Computed values

With r2SCAN+U+rVV10, we obtain for rubidium thallium copper bromide (RbTlCuBr6) (space group P1, No. 1) a formation energy relative to the convex hull of 47 meV/atom, a mass per unit volume of 4.67 g/cm^3 and a formation energy with SOC of -0.818 eV per atom.
Calculations on G-phase Hf6Co7Al16 with r2SCAN meta-GGA yield an elastic stiffness C11 of 247 GPa, an elastic stiffness C12 of 92.8 GPa and an elastic stiffness C44 of 116 GPa.
Calculations on francium thallium europium fluoride (Fr2TlEuF6) (space group Fm-3m, No. 225) with r2SCAN meta-GGA yield a valence-band separation Ev1 − Ev2 within the VBM spin channel of 0.10 eV.
With r2SCAN meta-GGA, we obtain for Zn2Ti2SnO7 (space group Cmcm) an unsigned quadrupole coupling constant (QCC) of Ti of 18.7 MHz, a highest NQR transition frequency for Ti of 3.99 MHz, a main component Vzz of the EFG tensor at Sn of -14.8 ×10²¹ V/m² and an EFG asymmetry (Sn) of 0.41.
With r2SCAN meta-GGA, we obtain for BaGa2Si2O8 (space group C2/c, No. 15) a conduction-band density-of-states effective mass of 0.47 m_0, an effective density of states in the conduction band at 300 K of 8e+18 cm⁻³, a spacing of the two lowest CBs of 1.43 eV, a hole effective mass of 40 m_0, a density of states effective mass of holes of 15 m_0 and a valence band effective density of states Nv at 300 K of 1.5e+21 cm⁻³.
Calculations on SrGa2As2 (space group R-3m) with r2SCAN+rVV10 yield a Ga–Ga nearest-neighbor distance of 2.42 Å, a nearest-neighbour Ga–As distance of 2.53 Å and a nearest-neighbour Sr–As distance of 3.12 Å.
With r2SCAN meta-GGA, we obtain for HfIrCuIn (space group F-43m) an average Bader volume of Hf of 13.2 Å3, an average Bader volume of Ir of 23.4 Å3, an average Bader volume of Cu of 14.1 Å3 and an average Bader volume of In of 16.1 Å3.
With r2SCAN meta-GGA, we obtain for Y2CSb (space group R-3m) an average imaginary part of the interband relative permittivity (800–2500 nm) of 15.
With r2SCAN meta-GGA, we obtain for the Sr-Mg-Ag compound Sr4MgAg3 (space group Pmm2, No. 25) a number of electrons in occupied 4d states per Ag atom of 9.9 and a mean energy of the filled silver 4d states measured from the Fermi level of -4.98 eV.
With r2SCAN+rVV10, we obtain for titanium selenide (Ti3Se2) (space group I4/mmm, No. 139) a wavelength at the reflectance minimum of 470 nm and a reflectivity at the bottom of the spectral dip of 36 %.
With HSE06 hybrid DFT, we obtain for orthoferrite EuFeO3 (space group Pnma, No. 62) a computed energy band gap of 2.4 eV. Experiment gives EuFeO3 (Pnma) a band gap of 2.39 eV (nanostructure, diffuse reflectance).
With r2SCAN meta-GGA, we obtain for Y6In2ON (space group Fm-3m, No. 225) an Y 4d partial density of states at the Fermi level per eV per Y atom of 0.72, an In 5s partial density of states at the Fermi level per eV per In atom of 0.00, an In 5p partial density of states at the Fermi level per eV per In atom of 0.013, an O 2p partial density of states at the Fermi level per eV per O atom of 0.040 and a N 2p partial density of states at the Fermi level per eV per N atom of 0.025.
With r2SCAN meta-GGA, we obtain for the Y-Ir-Ag-Ga compound Y2IrAgGa4 (space group Amm2, No. 38) a number of electrons in occupied 4s states per Ga atom of 1.1, a mean energy of the filled gallium 4s states measured from the Fermi level of -6.78 eV, a number of electrons in occupied 4p states per Ga atom of 2.3 and a mean energy of the filled gallium 4p states measured from the Fermi level of -3.03 eV.
Calculations on BaHfCl6 (space group C2/c) with r2SCAN+rVV10 yield a conduction-band density-of-states effective mass of 5.7 m_0, an effective density of states in the conduction band at 300 K of 3.4e+20 cm⁻³, a spacing of the two lowest CBs of 0.10 eV, a hole effective mass of 6.9 m_0, a density of states effective mass of holes of 7.6 m_0 and a valence band effective density of states Nv at 300 K of 5.3e+20 cm⁻³.
With r2SCAN meta-GGA, we obtain for the Nb-Ni-Ru-Rh compound NbNiRuRh (space group Pmmm, No. 47) a volume dependence of the magnetic moment, ∂ln m/∂ln V of 18.2 and a bulk modulus of elasticity of 259 GPa.
Calculations on TiPd8Sb2 (space group C2/m) with r2SCAN meta-GGA yield an average net Bader charge per Ti atom of 1.60 e, an average net Bader charge per Pd atom of -0.34 e and an average net Bader charge per Sb atom of 0.56 e.